According to PET-OMat-S (machine-learned potential), orthorhombic ordered PbSe$_{0.5}$Te$_{0.5}$ (Pmm2) has a cell volume per atom of 33.3 Å³/atom.
At the MACE-MPA-0 (machine-learned potential) level, monoclinic ordered Mg$_{0.5}$Cd$_{0.25}$Hg$_{0.25}$Te (Pm) shows a cell volume per atom of 36.8 Å³/atom.
According to DFT (PBEsol), monoclinic ordered In$_{0.5}$Ga$_{0.5}$As$_{0.25}$P$_{0.75}$ (Pm) has a cell volume per atom of 23.2 Å³/atom.
According to GFN1-xTB (tight binding), tetragonal ordered AlP$_{0.4}$As$_{0.6}$ (I$\bar{4}$m2) (-1% biaxial strain in the (110) plane) has a cell volume per atom of 21.3 Å³/atom.
At the r2SCAN+SOC level, orthorhombic ordered Hf$_{0.5}$Zr$_{0.5}$B$_2$ (Pmmm) shows a cell volume per atom of 10.1 Å³/atom.
According to HSE06 hybrid DFT, triclinic AlIn$_5$SbAs$_5$ (P1) has a cell volume per atom of 29.0 Å³/atom.
At the PET-OMat-S (machine-learned potential) level, ScCo2Sn (Fm-3m) (at 20 GPa) shows a cell volume per atom of 13.4 Å³/atom. In the lab, ScCo2Sn (Fm-3m) at ambient pressure shows a volume of 14.81 Å³/atom (diffraction).
According to r2SCAN meta-GGA, BaAuCuGe2 (I-4m2) has a cell volume per atom of 21.5 Å³/atom.
According to optB88-vdW, rhombohedral ordered Mg$_{0.4}$Cd$_{0.6}$S$_{0.6}$Se$_{0.4}$ (R3m) has a cell volume per atom of 26.0 Å³/atom.
According to PET-OMAD-S (machine-learned potential), trigonal ordered Cd$_{0.625}$Hg$_{0.125}$Zn$_{0.25}$S (P3m1) has a cell volume per atom of 23.4 Å³/atom.
At the r2SCAN meta-GGA level, TiAuAl (P-62m) shows a cell volume per atom of 16.5 Å³/atom.
At the r2SCAN meta-GGA level, V6NbMo (Amm2) shows a cell volume per atom of 14.1 Å³/atom.